First-principles data

compound & symmetry & theory & result & experiment \\
\hline
Ru6B8P & Cm & r2SCAN & net moment 0.00 μB per atom & - \\
LaAlGe & I4$_1$md & PBEsol & volume 22.8 Å³ per atom & volume = 23.23 Å³/atom (diffraction) \\